First-principles data

DFT-LDA gives Ta2CSe2 (space group C2/m) a theoretical band-gap energy of 0.00 eV.
BLYP+U gives tetragonal Y<sub>2</sub>PdAg intermetallic (space group P4/mmm) a mean atomic volume of 24.0 Å³/atom.
SevenNet-l3i5+D3(BJ) (machine-learned potential) gives GdOF (space group P4/nmm) (remark: without LO-TO splitting) an ω<sub>max</sub>(Γ) of 513 cm-1.
TPSS predicts that monoclinic Hg<sub>4</sub>Se<sub>3</sub>Te (space group Cm) (remark: doubtful: it includes the strain energy of another functional's geometry) has an E<sub>f</sub> of -0.15 eV per atom.
DFT (PBEsol) predicts that perovskite ZnKF<sub>3</sub> (space group Pm-3m) has a shear modulus (VRH average) of 36.64 GPa, a Young's modulus (Voigt–Reuss–Hill average) of 95.54 GPa, a C<sub>11</sub> of 138.2 GPa, a C<sub>12</sub> of 52.66 GPa, a C<sub>44</sub> of 33.02 GPa and a polycrystalline Poisson's ratio ν (Hill average) of 0.304. Experimentally, ZnKF3 (Pm-3m) has a shear modulus of 39.2 GPa (perovskite, 295 K, Hill average of measured single-crystal constants, ultrasonic pulse), a C11 of 134.5 GPa, a C12 of 52.7 GPa, a C44 of 38.1 GPa and a Poisson's ratio of 0.289 (cubic perovskite, 295 K, Hill average of measured single-crystal elastic constants, ultrasonic pulse).
HSE06 hybrid DFT gives orthorhombic Ga<sub>2</sub>SrSe<sub>2</sub>Te<sub>2</sub> (space group Cccm) an E<sub>f</sub> of -1.03 eV per atom.
DFT-LDA predicts that tetragonal CoNiZn<sub>2</sub> intermetallic (space group I4/mmm) has a theoretical band-gap energy of 0.00 eV.
BEEF-vdW gives tetragonal cesium silver telluride CsAgTe (space group P4/nmm) (remark: without LO-TO splitting) an ω<sub>max</sub>(Γ) of 90 cm-1.
r2SCAN meta-GGA predicts that tetragonal TaPO<sub>5</sub> (space group P4/nmm) (under an applied pressure of 5 GPa) (remark: without LO-TO splitting) has an ω<sub>max</sub>(Γ) of 1213 cm-1.
optB88-vdW+SOC gives cubic NiV intermetallic (space group Pm-3m) a DOS within ~0.2 eV of E<sub>F</sub> of 1.690 states/eV per atom, a maximum local spin moment of 0.855 Bohr magnetons and a largest orbital moment magnitude on any atom of 0.016 Bohr magnetons.
r2SCAN meta-GGA gives K2NiF4-type Ca<sub>2</sub>SiO<sub>4</sub> a unit-cell edge length a of 3.566 Å, a lattice parameter c of 11.64 Å, a crystallographic density D<sub>x</sub> of 3.864 g/cm³, a mean nearest-neighbour (NN) spacing of 1.941 Å, a minimum first-shell coordination distance d<sub>min</sub> of Si of 1.783 Å and a maximum distance from Si to its first-shell neighbors of 1.808 Å. Experimentally, Ca2SiO4 (I4/mmm) has a = 3.564, c = 11.66 Å (K2NiF4 type, synthesized at 22-26 GPa, powder X-ray diffraction). Experimentally, Ca2SiO4 (β, larnite, P21/c) has a density of 3.338 g/cm³ (X-ray density).
rev-vdW-DF2 predicts that monoclinic ScPS<sub>2</sub> (space group Cm) has a hole effective mass (harmonic mean over directions) of 0.717 m₀.
AM05 gives rhombohedral NiCu intermetallic (space group R-3m) a mean atomic volume of 10.8 Å³/atom.
MACE-MPA-0 (machine-learned potential) gives InSbO3 (space group R3m) an incompressibility of 64 GPa.
DFT (PBEsol) predicts that Sc2RuCu2 (space group I4/mmm) has a lowest optical phonon frequency at Γ (imaginary shown as negative) of 124.4 cm-1.
DFT (PBEsol) predicts that hexagonal AuCd<sub>5</sub> intermetallic (space group P-62m) has an incompressibility of 81 GPa.